Simulation summary

V2FeGa (F-43m, no. 216)
functional: r2SCAN
volume: 13.0 Å³/atom

BOF (Cm, no. 8)
functional: r2SCAN+rVV10
volume: 11.0 Å³/atom

C8H10FeN4O6S2 (P-1, no. 2)
functional: r2SCAN+rVV10
volume: 9.8 Å³/atom
experimental value: volume = 10.16 Å³/atom (300 K, diffraction)

RbPd2O3 (R-3m, no. 166)
functional: r2SCAN
volume: 17.6 Å³/atom

ordered Rb2Sn0.5Ge0.5Te3 (P1, no. 1)
functional: r2SCAN+rVV10
volume: 41.6 Å³/atom

Ti3MnPd12 (P4/mmm, no. 123)
functional: r2SCAN
volume: 14.8 Å³/atom

C13H12N2O2 (P2_1, no. 4)
functional: r2SCAN+rVV10
volume: 9.0 Å³/atom

ordered Ba0.5Sr0.5Sn3 (P-6m2, no. 187)
functional: r2SCAN
volume: 31.1 Å³/atom

HfRh2 (Pnma)
functional: r2SCAN
volume: 15.8 Å³/atom

Cu7Ag (Cmmm)
functional: r2SCAN
volume: 12.2 Å³/atom

Ba3BiP (Pnma, no. 62)
functional: r2SCAN+rVV10
volume: 43.2 Å³/atom

CeRh2 (Fd-3m, no. 227)
functional: r2SCAN
volume: 18.0 Å³/atom